{"compound": "Al4 C4 Ti1", "space_group": "No. 164", "system": "ε_[1-100] = +3%, uniaxial", "method": "GGA-PBE", "a-axis length [Å]": 3.360, "lattice constant c [Å]": 21.51, "crystallographic density Dx [g/cc]": 3.285, "mean nearest-neighbour (NN) spacing [Å]": 2.021, "min. Al–1NN distance [Å]": 1.930, "d_max from Al to its first coordination shell [Å]": 2.224}
{"compound": "ordered ZnSn₀.₅Si₀.₅O₃", "space_group": "No. 146", "system": "-1.2% (0001) biaxial strain", "method": "GGA-PBEsol", "a-axis length [Å]": 5.017, "lattice constant c [Å]": 13.81, "crystallographic density Dx [g/cc]": 6.182, "mean nearest-neighbour (NN) spacing [Å]": 1.867, "min. Zn–1NN distance [Å]": 1.975, "d_max from Zn to its first coordination shell [Å]": 2.243}
{"compound": "Sc3InN4", "space_group": "R-3m", "method": "GGA-PBEsol", "a-axis length [Å]": 3.207, "lattice constant c [Å]": 31.10, "crystallographic density Dx [g/cc]": 5.499, "mean nearest-neighbour (NN) spacing [Å]": 2.246, "min. Sc–1NN distance [Å]": 2.226, "d_max from Sc to its first coordination shell [Å]": 2.256}
{"compound": "Mo1 Re1 S4", "system": "atomically thin sheet, uniaxially strained by -0.5% along a shortest lattice vector", "method": "GGA-PBEsol", "a-axis length [Å]": 3.069, "b [Å]": 5.466, "mean nearest-neighbour (NN) spacing [Å]": 2.377, "vertical distance between the top and bottom atoms [Å]": 3.300, "min. Re–1NN distance [Å]": 2.362, "d_max from Re to its first coordination shell [Å]": 2.392}
{"compound": "ordered Cd₀.₅Hg₀.₅ZrS₃", "space_group": "No. 155", "system": "+0.8% (0001) biaxial strain", "method": "GGA-PBEsol", "a-axis length [Å]": 6.660, "lattice constant c [Å]": 17.32, "crystallographic density Dx [g/cc]": 5.151, "mean nearest-neighbour (NN) spacing [Å]": 2.496, "min. Cd–1NN distance [Å]": 2.484, "d_max from Cd to its first coordination shell [Å]": 2.484}
{"compound": "Co1 O1 Pt1 Se1", "space_group": "No. 160", "method": "GGA-PBEsol", "a-axis length [Å]": 3.067, "lattice constant c [Å]": 19.84, "crystallographic density Dx [g/cc]": 10.76, "mean nearest-neighbour (NN) spacing [Å]": 2.047, "min. Pt–1NN distance [Å]": 1.977, "d_max from Pt to its first coordination shell [Å]": 1.977}
{"compound": "CaF2", "space_group": "Pnma", "method": "GGA-PBE", "a-axis length [Å]": 6.012, "b [Å]": 3.645, "lattice constant c [Å]": 7.081, "crystallographic density Dx [g/cc]": 3.342, "mean nearest-neighbour (NN) spacing [Å]": 2.337, "minimum nearest-neighbour distance for Ca [Å]": 2.333, "lab value": "a = 6.018, b = 3.614, c = 7.023 Å (single crystal, single-crystal X-ray diffraction, on the paper's own axes); CaF2 (cubic, Fm-3m): density = 3.18 g/cm³ (293 K)"}
{"compound": "NbSnS4", "system": "sheet, +1.5% uniaxial strain in its plane, at right angles to a shortest lattice vector", "method": "GGA-PBEsol", "a-axis length [Å]": 3.483, "b [Å]": 6.500, "mean nearest-neighbour (NN) spacing [Å]": 2.487, "vertical distance between the top and bottom atoms [Å]": 2.862, "min. S–1NN distance [Å]": 2.467, "d_max from S to its first coordination shell [Å]": 2.641}
{"compound": "ordered Sc₀.₂₅In₀.₅Al₀.₂₅N", "space_group": "No. 99", "method": "GGA-PBE", "a-axis length [Å]": 3.217, "lattice constant c [Å]": 9.053, "crystallographic density Dx [g/cc]": 6.339, "mean nearest-neighbour (NN) spacing [Å]": 2.130, "min. Sc–1NN distance [Å]": 2.063, "d_max from Sc to its first coordination shell [Å]": 2.406}
{"compound": "Al1 Ga1 In1 O6 Sc1", "space_group": "No. 146", "system": "-1.5% (0001) biaxial strain", "method": "GGA-PBE", "a-axis length [Å]": 5.138, "lattice constant c [Å]": 13.91, "crystallographic density Dx [g/cc]": 5.522, "mean nearest-neighbour (NN) spacing [Å]": 1.950, "min. Sc–1NN distance [Å]": 2.063, "d_max from Sc to its first coordination shell [Å]": 2.175}
{"compound": "CoPt2NiSi4", "space_group": "Pm", "system": "-1% biaxial strain in the (010) plane", "method": "r²SCAN", "a-axis length [Å]": 5.224, "b [Å]": 3.501, "lattice constant c [Å]": 5.805, "crystallographic density Dx [g/cc]": 9.699, "mean nearest-neighbour (NN) spacing [Å]": 2.314, "min. Pt–1NN distance [Å]": 2.418}
{"compound": "Nb1 S2 Se2 V1", "space_group": "No. 156", "system": "under 1.5 GPa pressure", "method": "PBE+D3(BJ)", "a-axis length [Å]": 3.282, "lattice constant c [Å]": 11.83, "crystallographic density Dx [g/cc]": 5.506, "mean nearest-neighbour (NN) spacing [Å]": 2.443}
{"compound": "Co2 Fe1 Mn1 Ni4", "space_group": "No. 25", "system": "ε_[100] = +1%, uniaxial", "method": "GGA-PBE", "a-axis length [Å]": 3.610, "b [Å]": 4.980, "lattice constant c [Å]": 5.009, "crystallographic density Dx [g/cc]": 8.545, "mean nearest-neighbour (NN) spacing [Å]": 2.479, "min. Co–1NN distance [Å]": 2.461}
{"compound": "YFeO3", "space_group": "P63/mmc", "system": "+1.5% biaxial strain in the (0001) plane", "method": "r²SCAN", "remark": "not the ground state", "a-axis length [Å]": 3.598, "lattice constant c [Å]": 11.41, "crystallographic density Dx [g/cc]": 5.005, "mean nearest-neighbour (NN) spacing [Å]": 2.013, "min. Y–1NN distance [Å]": 2.285, "d_max from Y to its first coordination shell [Å]": 2.285, "lab value": "unstrained YFeO3 (P63/mmc): a = 3.51, c = 11.759 Å (Rietveld refinement of powder diffraction); unstrained YFeO3 (perovskite, Pnma): density = 5.667 g/cm³ (from unit-cell volume)"}
{"compound": "Gd1 Ge1 Pd2", "space_group": "No. 62", "method": "PBE+U", "a-axis length [Å]": 7.515, "b [Å]": 7.126, "lattice constant c [Å]": 5.660}
{"compound": "Fe1 Ge7 Hf8 Ti2", "space_group": "No. 162", "method": "GGA-PBE", "a-axis length [Å]": 8.172, "lattice constant c [Å]": 5.554}
{"compound": "In5GaN6", "space_group": "Cm", "method": "GGA-PBEsol", "a-axis length [Å]": 12.77, "b [Å]": 3.466, "lattice constant c [Å]": 8.233, "crystallographic density Dx [g/cc]": 6.862, "mean nearest-neighbour (NN) spacing [Å]": 2.080, "interaxial angle β in the conventional cell [°]": 104.9}
{"compound": "barium iron niobate (Ba₂FeNbO₆)", "space_group": "No. 123", "system": "relaxed from P4/mmm", "method": "r²SCAN", "remark": "not the ground state", "a-axis length [Å]": 4.034, "lattice constant c [Å]": 8.268, "crystallographic density Dx [g/cc]": 6.412, "mean nearest-neighbour (NN) spacing [Å]": 2.150, "minimum nearest-neighbour distance for Fe [Å]": 2.017}
{"compound": "InGaSb2", "space_group": "P3m1", "system": "at 6 GPa", "method": "GGA-PBEsol", "a-axis length [Å]": 4.288, "lattice constant c [Å]": 7.127, "crystallographic density Dx [g/cc]": 6.262, "mean nearest-neighbour (NN) spacing [Å]": 2.606, "mean Sb-site bond distance (CN = 4) [Å]": 2.644}
{"compound": "ordered Hf₀.₅Ti₀.₅FeH", "space_group": "No. 38", "method": "GGA-PBE", "a-axis length [Å]": 4.194, "b [Å]": 2.987, "lattice constant c [Å]": 9.952, "crystallographic density Dx [g/cc]": 9.059, "mean nearest-neighbour (NN) spacing [Å]": 1.870, "min. Hf–1NN distance [Å]": 2.119}
{"compound": "Cs1 O6 V1 W1", "space_group": "No. 74", "method": "PBE+U", "a-axis length [Å]": 7.126, "b [Å]": 7.367, "lattice constant c [Å]": 10.27}
{"compound": "Ca2 O6 Ru1 Zr1", "space_group": "No. 87", "system": "under 1.5 GPa pressure", "method": "GGA-PBEsol", "a-axis length [Å]": 5.486, "lattice constant c [Å]": 7.993, "crystallographic density Dx [g/cc]": 5.086, "mean nearest-neighbour (NN) spacing [Å]": 2.065, "mean Ca-site bond distance (CN = 12) [Å]": 2.789}
{"compound": "TaNb3As2P2", "space_group": "Cm", "system": "-1.6% uniaxial strain along [010]", "method": "GGA-PBE", "a-axis length [Å]": 12.13, "b [Å]": 3.349, "lattice constant c [Å]": 6.871, "crystallographic density Dx [g/cc]": 8.324, "mean nearest-neighbour (NN) spacing [Å]": 2.556, "min. As–1NN distance [Å]": 2.606}
{"compound": "ordered WGe₀.₂₅Si₁.₇₅", "space_group": "No. 38", "method": "r²SCAN", "a-axis length [Å]": 9.128, "b [Å]": 4.562, "lattice constant c [Å]": 7.849, "crystallographic density Dx [g/cc]": 10.21, "mean nearest-neighbour (NN) spacing [Å]": 2.592, "min. Si–1NN distance [Å]": 2.578}
{"compound": "Ag2 Mn2 O19 Ti7", "space_group": "No. 12", "method": "PBE+U", "a-axis length [Å]": 12.15, "b [Å]": 3.834, "lattice constant c [Å]": 15.85, "interaxial angle β in the conventional cell [°]": 102.9}
{"compound": "Co1 Mg1 O2", "space_group": "No. 31", "system": "-1% (010) biaxial strain", "method": "GGA-PBEsol", "a-axis length [Å]": 3.197, "b [Å]": 5.674, "lattice constant c [Å]": 5.056, "crystallographic density Dx [g/cc]": 4.172, "mean nearest-neighbour (NN) spacing [Å]": 1.946, "min. O–1NN distance [Å]": 1.942}
{"compound": "Sn5SSe4", "space_group": "R-3m", "system": "-1% biaxial strain in the (0001) plane", "method": "GGA-PBEsol", "a-axis length [Å]": 4.136, "lattice constant c [Å]": 51.67, "crystallographic density Dx [g/cc]": 6.125, "mean nearest-neighbour (NN) spacing [Å]": 2.936, "min. Sn–1NN distance [Å]": 2.879, "d_max from Sn to its first coordination shell [Å]": 2.963}
{"compound": "palmierite-type Ba₃Nb₂O₈", "space_group": "No. 166", "system": "ε_[1-100] = +4.5%, uniaxial", "method": "r²SCAN", "a-axis length [Å]": 6.246, "lattice constant c [Å]": 21.14, "crystallographic density Dx [g/cc]": 5.214, "mean nearest-neighbour (NN) spacing [Å]": 2.029, "d_max from Ba to its first coordination shell [Å]": 2.808, "average transverse strain [%]": -1.134, "lab value": "unstrained Ba3Nb2O8 (R-3m): a = 6.048, c = 21.289 Å (diffraction)"}
{"compound": "Co1 F4 Pd1", "space_group": "No. 65", "method": "GGA-PBE", "a-axis length [Å]": 6.982, "b [Å]": 7.031, "crystallographic density Dx [g/cc]": 5.070, "mean nearest-neighbour (NN) spacing [Å]": 2.039, "d_max from F to its first coordination shell [Å]": 2.224}
{"compound": "Ag6 Al1 Sb1", "space_group": "No. 25", "method": "GGA-PBE", "a-axis length [Å]": 4.778, "b [Å]": 6.039, "lattice constant c [Å]": 5.145, "crystallographic density Dx [g/cc]": 8.903, "mean nearest-neighbour (NN) spacing [Å]": 2.898, "min. Al–1NN distance [Å]": 2.883}
{"compound": "Ga1 N3 Sc1 Y1", "space_group": "No. 156", "system": "-1.5% (0001) biaxial strain", "method": "GGA-PBE", "a-axis length [Å]": 3.219, "lattice constant c [Å]": 7.834, "crystallographic density Dx [g/cc]": 5.802, "mean nearest-neighbour (NN) spacing [Å]": 2.246, "min. Sc–1NN distance [Å]": 2.235, "d_max from Sc to its first coordination shell [Å]": 2.283}
{"compound": "WNi", "space_group": "P4/mmm", "system": "-2.4% biaxial strain in the (001) plane", "method": "GGA-PBEsol", "a-axis length [Å]": 2.588, "lattice constant c [Å]": 3.808, "crystallographic density Dx [g/cc]": 15.79, "mean nearest-neighbour (NN) spacing [Å]": 2.588, "min. W–1NN distance [Å]": 2.588, "d_max from W to its first coordination shell [Å]": 2.641}